formula; symmetry; method; remark; calculated electronic band gap [eV]; experiment
K2ZnTe2; Imm2; DFT (r2SCAN); -; 0.90; K2ZnTe2 (Ibam): band gap 3.0 eV (powder, optical)
PrSF; P4/nmm; hybrid DFT (HSE06); 4f levels left out; 2.08; optical gap 2.6 eV (tetragonal, PbFCl type, diffuse reflectance)
Tl2TcCl6; Fm-3m; hybrid DFT (HSE06); -; 2.75; -
BaCa2MgSi2O8; P-3; hybrid DFT (HSE06); -; 6.93; -